compound & space group & functional & bulk modulus B0 [GPa] & expt. \\
\hline
sodium sulfide NaS2 & No. 122 & r2SCAN & 23 & - \\
LaY2Mg2 intermetallic & No. 63 & r2SCAN & 37 & - \\
scandium antimonide Sc5Sb2 & No. 63 & r2SCAN+rVV10 & 75 & - \\
zirconium nitride Zr5N6 & No. 12 & PBEsol & 224 & - \\
lutetium zirconium oxide Lu3ZrO & No. 221 & r2SCAN+rVV10 & 80 & - \\
Y2ZnS & Cmcm & r2SCAN & 80 & - \\
rubicline (RbAlSi3O8) & - & r2SCAN & 65 & - \\
Zr5Ge2Sb2 & Cmcm & r2SCAN+rVV10 & 127 & - \\
zircon-type CeSiO4 & - & r2SCAN+rVV10 & 174 & bulk modulus = 171 GPa (zircon, powder, 300 K, high-pressure synchrotron XRD) \\
lithium rhodium antimonide LiRh2Sb & No. 225 & r2SCAN+rVV10 & 172 & - \\
Pd4Au3 intermetallic & No. 12 & r2SCAN & 170 & - \\
Cu6Sn5 intermetallic & No. 15 & r2SCAN & 94 & bulk modulus = 84.4 GPa (ultrasonic pulse-echo) \\
CaCrTeO6 & No. 9 & r2SCAN+U & 113 & - \\
samarium gadolinium aluminum oxide SmGd3Al4O12 & No. 6 & r2SCAN & 202 & - \\
rock-salt MnSe & - & r2SCAN & 72 & - \\
ordered AlSb0.5P0.5 & No. 122 & r2SCAN & 71 & - \\
Sc2GeS & I41/amd & r2SCAN & 90 & - \\
scandium niobium nitride Sc4NbN5 & No. 87 & r2SCAN & 237 & - \\
PdTeCl2 & P-1 & r2SCAN+rVV10 & 26 & - \\
manganese zirconium oxide MnZrO3 & No. 148 & r2SCAN+U & 156 & - \\
pyrochlore Mn2In2O7 & - & r2SCAN+rVV10 & 230 & bulk modulus = 240 GPa (powder, high-pressure X-ray diffraction) \\
calcium platinum phosphide CaPt6P2 & No. 205 & r2SCAN & 188 & - \\
lead aluminum telluride PbAl2Te4 & No. 125 & r2SCAN+rVV10 & 33 & - \\
ordered In0.5Ga0.5N & No. 26 & r2SCAN & 165 & - \\
Sr2VO(PO4)2 & No. 9 & r2SCAN+U & 106 & - \\
mercury aluminum sulfide HgAl2S4 & No. 82 & r2SCAN+rVV10 & 46 & - \\
thulium indium nitride Tm3InN & No. 221 & r2SCAN & 102 & - \\
barium manganese phosphide BaMn2P2 & No. 139 & r2SCAN & 55 & - \\
silver bismuth oxide Ag4Bi2O5 & No. 52 & r2SCAN & 42 & - \\
Ti3C2P & No. 194 & r2SCAN & 215 & - \\
HfMoZn4 intermetallic & No. 216 & r2SCAN & 153 & - \\
Ti2InC MAX phase & - & r2SCAN & 138 & bulk modulus = 148 GPa (211 MAX phase, hexagonal, powder, 300 K, high-pressure synchrotron XRD in DAC) \\